zinc-blende manganese(II) telluride, under biaxial strain of +1.5% in the (111) plane / MS-PBEl / calculated band gap: 0.23 eV [measured: MnTe (zincblende, F-43m): band gap 3.2 eV (film)]
Co1 Cu2 Pt2 (space group P3̄m1), uniaxially strained by +2.4% along [0001], zero transverse strain / GGA-PBEsol / calculated band gap: 0.00 eV
ZnWN2 (space group P63mc), at 5 GPa / mBEEF / calculated band gap: 0.00 eV
Cd3 S4 Zn1 (space group I4̄2m) / r2SCAN-L / calculated band gap: 1.49 eV
A15 V₃Co, +2% biaxial strain parallel to (110), zero out-of-plane strain / HSE / calculated band gap: 0.00 eV
LiLuS2 (space group R-3m), -1.5% biaxial strain in the (0001) plane / DD-r2SCANH / calculated band gap: 3.42 eV
Ag3 Al2 In1 Se6 (space group I4̄), under 6 GPa / HSE / calculated band gap: 2.03 eV
O11 Sr1 Ta4 (space group P6₃22), under 16 GPa / GGA-PBEsol / calculated band gap: 3.84 eV
Nb2CrMn (space group Fm-3m) / HSE / calculated band gap: 0.00 eV
Os1 Si2 Zr2 (space group C2/m) / DFT-LDA / calculated band gap: 0.00 eV
F4 H2 K3 Sc1 (space group C2/m) / GGA-PBEsol / calculated band gap: 3.67 eV
As1 La3 S3 (space group P2₁/m) / SCAN0 / calculated band gap: 1.70 eV
KTO (space group R3̄) / DD-r2SCANH / calculated band gap: 7.48 eV [measured: KTaO3 (Pm-3m): band gap 3.5 eV (powder, diffuse reflectance)]
ZnTe (space group F-43m) / GLLB-SC / calculated band gap: 1.87 eV [measured: band gap 2.26 eV (bulk)]
O8 Si2 Sn1 Zr1 (space group I4̄), under biaxial strain of +3% in the (001) plane / GGA-PBEsol / calculated band gap: 2.60 eV
Bi1 Cu3 O4 (space group P6₃/mmc) / r2SCAN+D3(BJ) / calculated band gap: 0.00 eV